First-principles data

1. wurtzite AlSb: PET-OMat-S (machine-learned potential) second-order elastic constant C44 24.07 GPa, ν_VRH 0.252, calculated Vickers hardness (empirical relation) 4.231 GPa, speed of sound (longitudinal, polycrystalline) 4.546 km/s, polycrystalline transverse sound velocity 2.619 km/s, Debye temperature from elastic constants 277.9 K; vs expt.: AlSb (F-43m): Knoop hardness 4 GPa, longitudinal speed of sound 4.85 km/s (298 K), transverse speed of sound 2.84 km/s; AlSb (zincblende, F-43m): Poisson's ratio 0.33, Debye temperature 292 K (300 K)
2. tetragonal Ba2PbSnO6 (P4/mmm): MACE-MPA-0 (machine-learned potential) second-order elastic constant C44 59.79 GPa, ν_VRH 0.260, speed of sound (longitudinal, polycrystalline) 5.266 km/s, polycrystalline transverse sound velocity 2.999 km/s, Debye temperature from elastic constants 397.6 K
3. rhombohedral ordered Ge1.5Si1.5N4 (R-3m): SevenNet-0 (machine-learned potential) second-order elastic constant C44 133.8 GPa
4. Cu (Fm-3m): LDA second-order elastic constant C44 121.0 GPa, ν_VRH 0.355, speed of sound (longitudinal, polycrystalline) 5.474 km/s, polycrystalline transverse sound velocity 2.592 km/s, Debye temperature from elastic constants 393.1 K; vs expt.: C44 75.7 GPa (fcc), Poisson's ratio 0.343 (annealed), longitudinal speed of sound 5.01 km/s (298 K), transverse speed of sound 2.27 km/s (298 K), Debye temperature 343 K (compiled low-temperature limit)